Computed values

Compound  Space group  System  Method  Remark  Result  experimental value
PrRhSi  P4/nmm, #129  -  r2SCAN  doubtful: the cell isn't fully relaxed  density of states within about 0.2 eV of the Fermi energy 0.925 states/eV per atom; spin polarization ratio near the Fermi energy 52.95 %; maximum spin magnetic moment on a single atom 2.107 μ_B  -
C6H8Cl4Hg2N2  P-1, #2  -  r²SCAN+D3(BJ)  -  CBM effective mass 1.86 mₑ  -
CClN  I4mm, #107  at 1.5 GPa  HSE06+D3  -  calculated bandgap energy 6.63 eV  -
CaHfN2  Imma  C2/m order  LDA  doubtful: it includes the strain energy of another functional's geometry  formation energy from the elements -2.11 eV/atom  -
MnP-type PdSn  -  -  PET-MAD-S 1.6 (machine-learned potential)  -  average volume per atom 19.6 A^3/atom  volume 18.74 Å³/atom (diffraction)
Cd2Ge3O8  C2/m, #12  uniaxial strain ε = -2.4% along [100]  PBEsol  -  CBM effective mass 0.24 mₑ  -
Fe3Ni2PdPt2  Pmmm, #47  -  EAM (force field)  without LO-TO splitting  maximum zone-center phonon frequency (no LO-TO splitting) 272 cm-1  -
Co4Hf3V  P4/mmm, #123  -  MACE-MPA-0 (machine-learned potential)  -  elastic stiffness coefficient c44 53.77 GPa; VRH Poisson's ratio 0.358; longitudinal wave velocity of the polycrystalline aggregate 4.319 km s⁻¹; v_t (polycrystal) 2.030 km s⁻¹; θ_D^el 278.2 K  -
CuF3 (copper trifluoride)  C2/m, #12  sheared by +3% between the [010] and [001] axes  r²SCAN+D3(BJ)  -  net spin moment 0.50 μB per atom  -
NbPSe2Sr  P4/mmm, #123  -  HSE06  -  calculated bandgap energy 0.00 eV  -
Co4GeMn3  P4/mmm, #123  -  SevenNet-l3i5 (machine-learned potential)  doubtful: it relaxed to a cell whose proportions differ from the given one's by over 8%  elastic stiffness coefficient c44 145.9 GPa; VRH Poisson's ratio 0.313; longitudinal wave velocity of the polycrystalline aggregate 5.183 km s⁻¹; v_t (polycrystal) 2.703 km s⁻¹; θ_D^el 397.4 K  -
InSiTe3  -  two-dimensional structure, -3% equibiaxial in-plane strain  GW (G₀W₀@r²SCAN)  -  calculated bandgap energy 1.87 eV  -
GaNi5P  P4/mmm, #123  -  r2SCAN  -  average volume per atom 11.3 A^3/atom  -
BSe  R3m  -  rev-vdW-DF2  -  elastic stiffness coefficient c33 34.91 GPa; elastic stiffness coefficient c44 9.97 GPa; VRH Poisson's ratio 0.201  -
Al2Li2S6Si  Cc, #9  cell parameters taken from Li2Ga2SiS6  r²SCANh  -  calculated minimum vertical band gap 4.086 eV  -
CFe2LaSi2Y  Cm, #8  -  SG4  -  density of states within about 0.2 eV of the Fermi energy 0.459 states/eV per atom  -